Computed values

* CsRbTe in P4/nmm, no. 129, Te-site Se, 1 out of 8: r2SCAN calculated widest gap near the Fermi level 2.208 eV, calculated gap between filled and empty levels 2.208 eV
* fergusonite YNbO4 in C2/c, no. 15, Y-site Cd, 1 out of 4: r2SCANh (remark: doubtful: the moment doesn't fit the electron count, so bands are partly filled on this k-mesh) calculated widest gap near the Fermi level 4.532 eV, calculated gap between filled and empty levels 0.000 eV, net spin moment of the cell 0.750 μB, largest spin moment on one atom 0.074 μB; vs experiment: undoped YNbO4 (monoclinic fergusonite, C2/c): band gap = 4.55 eV (powder, UV-vis diffuse reflectance)
* In2GeSiO7 in Cm, neutral Ge vacancy, 44-atom cell: PBEsol (remark: doubtful) calculated widest gap near the Fermi level 1.138 eV
* stannite Cu2CdGeSe4 in I-42m, Sn substituting for Ge, 1 in 8: r2SCAN0 calculated widest gap near the Fermi level 1.714 eV, calculated gap between filled and empty levels 1.714 eV; vs experiment: undoped Cu2CdGeSe4 (I-42m): band gap = 1.14 eV (powder, external quantum efficiency edge)